compound & symmetry & case & observed & functional & remark & result \\
\hline
TiMoN & #123 & - & - & PBEsol & - & volume 11.7 Å³/atom \\
SrPd2SiAs & I4mm & on the lattice of SrPd2SiP & - & LDA & - & calculated E$_{gap}$ 0.00 eV \\
Al$_2$PBi & #26 & - & - & PET-OMAD-S (machine-learned potential) & - & E$_f$ -0.17 eV per atom \\
IrSn$_2$ & #225 & - & - & r2SCAN & without LO-TO splitting & highest optical phonon frequency at Γ 150 cm-1 \\
RuPtCuAl & #216 & - & - & N12 & - & E$_f$ -0.39 eV per atom \\
RuAg$_4$ & #166 & on the lattice of RuPt4 & - & PBEsol+SOC & doubtful & total magnetic moment per atom 0.12 μB/atom \\
Y$_2$NiZn & #38 & - & - & MS-B86bl & - & N(E) within ~0.2 eV of E$_F$ 0.890 states/eV per atom; average v$_F$ 2.826 10⁵ m/s \\
4H-ZnS & P63mc & +2.4% biaxial strain in the (0001) plane & unstrained ZnS (4-layer polytype, P63mc): volume 19.81 Å³/atom (diffraction) & PBEsol & - & volume 19.9 Å³/atom \\
YAlF$_6$ & #225 & - & - & mBEEF & - & E$_f$ -4.15 eV per atom \\
SnPtTe$_4$ & #10 & - & - & LDA & - & calculated E$_{gap}$ 0.00 eV \\
Sc$_4$Al$_3$ & #191 & - & - & r2SCAN+rVV10 & - & N(E) within ~0.2 eV of E$_F$ 1.070 states/eV per atom \\
PtCu5 & P-62m & - & - & PBEsol & - & volume 12.1 Å³/atom \\
LaNiO$_3$ & #74 & - & - & PET-MAD-S 1.6 (machine-learned potential) & without LO-TO splitting & highest optical phonon frequency at Γ 597 cm-1 \\
ScAlSi & #139 & - & - & LDA & - & E$_f$ -0.64 eV per atom \\
Rb$_3$NbSeTe$_3$ & #160 & +2.4% biaxial strain in the (0001) plane & - & evGW0@r2SCAN & - & calculated minimum direct band gap 3.009 eV \\
Al3NPAs & P3m1 & - & - & MACE-MPA-0 (machine-learned potential) & - & stiffness matrix element C44 33.76 GPa; isotropic Poisson ratio (VRH) 0.343; Vickers hardness predicted by an empirical model 5.081 GPa; isotropic aggregate V$_P$ 6.710 km s⁻¹; transverse wave speed c$_T$ in a polycrystalline solid 3.278 km s⁻¹; Θ$_D$ (elastic) 420.2 K \\